Computed values

Calculations on Ge2HfSiN4O2 (P1) with HSE06 hybrid DFT (remark: doubtful: it includes the strain energy of another functional's geometry) yield a GeSiN$_2$O–GeHfN$_2$O mixing energy (Cm endmembers as reference) of 25.59 meV atom⁻¹.
Calculations on a sheet of CoCl2 (P-3m1) (2 layers) with LDA (VWN)+U yield a theoretical VBM–CBM gap of 2.8 eV. As measured, CoCl2 (R-3m) has a band gap of 3.9 eV (film, 1 layer, scanning tunnelling spectroscopy at low temperature).
Calculations on In$_2$Te$_3$ (R$\bar{3}$m, No. 166) with PBE+D3(BJ) yield a volume per atom of 30 A^3/atom. As measured, In2Te3 (F-43m) has a volume of 35.18 Å³/atom (diffraction).
With DFT (PBEsol), we obtain for PtPdRu$_2$Ni$_2$Si$_3$ (Amm2, No. 38) a theoretical density of 10.28 g/cm^3, a mean nearest-neighbour distance of 2.308 Å, a cell parameter a of 3.711 Å, a cell parameter along the b axis of 10.27 Å, a lattice constant c of 5.982 Å and a mean separation ⟨d⟩ between palladium and its 11 closest neighbors of 2.690 Å.